Simulation summary

Crystal	Symmetry	System	Functional	Cell volume per atom [Å³ per atom]	experiment
Mn3Fe5	Cmm2	at 12 GPa	DFT (PBEsol)	10.2	-
ordered GaP$_{0.25}$As$_{0.75}$	No. 38	-	r2SCAN+rVV10	21.9	-
PdNiGeSi	No. 31	-	DFT (PBE)	14.5	-
HfSiO$_{4}$	No. 3	-	DFT (PBEsol)	16.7	HfSiO4 (I41/amd): volume = 10.73 Å³/atom (diffraction)